DFT results

We ran linear response in r²SCAN on LuIr2Si2 (P4/nmm) and found that its λep is 0.69.

When W2AlB4 (Immm) is calculated with PBE, the calculated density is 10.83 g/cc, the decomposition energy (negative if stable) is 123 meV atom⁻¹, the cohesive energy (E_coh) is 6.63 eV/atom and the DOS at EF is 0.21 per eV per atom.

We ran r2SCAN on BaPt2Cd4 (P42/mnm) and found that its formation energy from the elements is -0.55 eV/atom.

When Tl2AcAuTe3 (R3m) is calculated with r²SCAN+rVV10, the average volume per atom is 35.1 A^3/atom.

We ran r2SCAN on mercury tungstate (C2/c) and found that its average volume per atom is 13.7 A^3/atom. Experiment gives HgWO4 (C2/c) a volume of 13.47 Å³/atom (295 K, diffraction).

We ran r2SCAN on TmNi4In (F-43m) and found that its αV/3 at 300 K (r2SCAN, full QHA) is 12.7 ppm/K and its absolute ratio of negative- to positive-Grüneisen mode contributions to thermal expansion at 300 K, calculated with r²SCAN is 0.0 %.

When CZTS (I-42m) (temperature: 600) is calculated with scattering in proportion to the density of states in r²SCAN with spin-orbit coupling, the Seebeck coefficient α (no doping, 600 K, 1/τ ∝ DOS) is -248 μV K⁻¹.

When AlTeBr (Pca21) is calculated with r²SCAN+rVV10, the ω_max(Γ) without LO-TO splitting is 412 cm^-1, the Raman shift of the strongest line from 120 to 400 cm⁻¹ is 125 cm^-1, the Raman efficiency of the most intense line between 120 and 400 cm⁻¹ is 1236.1 10⁻⁹ per cm and steradian, the Raman efficiency summed over all non-longitudinal modes between 120 and 400 cm⁻¹ is 1312.8 10⁻⁹ per cm and steradian and the peak area of the strongest Raman mode in the 120–400 cm⁻¹ region normalized to the area of the entire spectrum is 55 %.

When ScRhTe (F-43m) (temperature: 300, carriers: electrons, doping: 19) is calculated with derived from HSE06 and from r²SCAN's bands with HSE06's correction to the gap (with spin-orbit coupling), the calculated band gap in the presence of spin-orbit coupling is 0.93 eV.

When CsLaO2 (P63/mmc) is calculated with r²SCAN, of the electrons alone, at long wavelengths, the refractive index n is 1.961 and the optical anisotropy Δn is 0.079.

When BaSc2Te4 (Pnma) is calculated with HSE06, the calculated direct band gap is 1.05 eV.

When CsCl-type YRh is calculated with r2SCAN, the calculated density is 7.99 g/cc, the decomposition energy (negative if stable) is -81 meV atom⁻¹, the cohesive energy (E_coh) is 5.65 eV/atom and the DOS at EF is 0.44 per eV per atom.

When LaMgPd (P-62m) is calculated with r2SCAN, the phonon-limited resistivity at 300 K along the most conductive direction (r2SCAN) is 48.49 micro-ohm cm.

We ran HSE06 on AuSbTe (Pc) and found that its calculated energy band gap is 0.64 eV.

When NaAuZn (Pnma) is calculated with r²SCAN+rVV10, the solar absorptance of a flat surface is 29 %, the Q_LSP (−ε′/ε″) at 633 nm is 0.69, the reflectance R at λ = 633 nm is 66 %, the visible light transmittance of a film 10 nm thick is 29 % and the variation of reflectance R with polarisation at 633 nm is 14 points.

When Rb2BaHg2F4 (Cmmm) is calculated with r²SCAN+rVV10, the formation energy from the elements is -2.50 eV/atom.

We ran r²SCAN+rVV10 on LiCd2SbI2 (I-4m2) and found that its Fröhlich αe is 0.76, its large-polaron binding energy Ep (electrons) is 13.1 meV, its Fröhlich polaron coupling constant αh of valence-band holes is 1.94, its Fröhlich polaron binding energy for holes is 35.3 meV, its average LO phonon energy is 17 meV and its zero-frequency permittivity ε(0) used in polaron modelling is 9.1.

We ran HSE06 on Cs2TeS3 (P21/c) and found that its calculated energy band gap is 3.29 eV.

When LaOsI (P-3m1) is calculated with r²SCAN+rVV10, the formation energy from the elements is -0.90 eV/atom.

We ran r²SCAN+rVV10 on strontium imide (R3m) and found that its average volume per atom is 13.7 A^3/atom.

We ran HSE06 on Zn2AlSbN4 (I-4) and found that its calculated energy band gap is 2.39 eV.

When SrMgZn4P4 (P21/m) is calculated with HSE06, the calculated direct band gap is 1.45 eV.

When S3O8 (Cm) is calculated with r²SCAN+rVV10, the formation energy from the elements is -1.09 eV/atom.

We ran PBEsol on Li4Al4Si3 (Immm) and found that its total magnetic moment per atom is 0.00 μB per atom.

When TlAu(CN)4 (I41/a) is calculated with r2SCAN, the calculated density is 4.36 g/cc and the cohesive energy (E_coh) is 5.03 eV/atom.

We ran r2SCAN on Na3AsS4 (Pmn21) and found that its formation energy from the elements is -0.90 eV/atom.

When KScH3 (Pm-3m) is calculated with r2SCAN, the average volume per atom is 13.9 A^3/atom.

We ran r2SCAN on CaAl2Si2-type BaMg2As2 (P-3m1) and found that its formation energy from the elements is -1.15 eV/atom.

We ran anisotropic Eliashberg theory in PBEsol on SrAg2In (Pmma) and found that its anisotropic Eliashberg Tc is 0.1 K.

We ran anisotropic Eliashberg theory in PBEsol on PtSbSe (P213) and found that its anisotropic Eliashberg Tc is 0.8 K.

We ran r²SCAN+rVV10 on Ca2Pb4Se3Br6 (P-3m1) (remark: or more) and found that its electron effective mass in the heaviest direction is 50 m_e and its hole effective mass in the heaviest direction is 50 m_e.

We ran r2SCAN on LaYb3Pd4 (Im-3m) and found that its average volume per atom is 21.8 A^3/atom.